Calculated properties

B4As3N in P-43m
functional: GGA-PBEsol
density: 5.118 g/cm³
mean distance to the nearest neighbour: 1.836 Å
lattice constant a: 4.506 Å
mean distance from N to its 4 nearest neighbours: 1.710 Å
mean distance from As to its 4 nearest neighbours: 2.044 Å

zinc blende CdSe
functional: HSE
theoretical band gap: 1.23 eV
lab value: band gap = 1.7 eV (zincblende, 300 K)

zinc blende CdS
functional: DFT-LDA
volume: 23.8 Å³ per atom
lab value: volume = 24.81 Å³/atom (diffraction)

Y3TiN4 in Pm-3m
functional: GGA-PBE
energy of formation: -1.56 eV per atom

BeZnSe2 in P-4m2
functional: GGA-PBEsol
volume: 19.5 Å³ per atom

cubic ZnSe
functional: GW (G₀W₀@PBE)
theoretical band gap: 2.39 eV
lab value: band gap = 2.8 eV (bulk)

LaAg in Pm-3m
functional: GGA-PBEsol
volume: 26.4 Å³ per atom
lab value: volume = 26.58 Å³/atom (diffraction)

NbMoAlC in P-6m2
functional: SevenNet-0 (machine-learned potential)
energy of formation: -0.40 eV per atom

CrB-type NbB in Cmcm
functional: GGA-PBEsol
electron-phonon coupling constant λ: 0.232
electrons' mean free path at 300 K: 16.98 nm

zinc blende CdTe
functional: revPBE+D3(BJ)
mean electron mass: 0.07 electron masses
lab value: electron mass = 0.1 m_e (zincblende, 300 K)

ScAg4 in I4/m
functional: DFT-LDA
energy of formation: -0.26 eV per atom

Ti2Mg in P63/mmc, with the lattice vectors of Ti2Ga
functional: GGA-PBEsol
density of states within about 0.2 eV of the Fermi level: 1.679 states/eV per atom
spin polarisation near the Fermi level: -3.12 %

ceria (CeO2)
functional: DFT-LDA
theoretical band gap: 1.97 eV
lab value: band gap = 3.2 eV (bulk)

AlBAs2 in P-4m2, 4 GPa
functional: PET-OMat-S (machine-learned potential)
volume: 17.8 Å³ per atom

SrRh2P2 in I4/mmm
functional: DFT-LDA
energy of formation: -0.99 eV per atom

D022 NbPd3 in I4/mmm
functional: GGA-PBEsol
bulk modulus: 229 GPa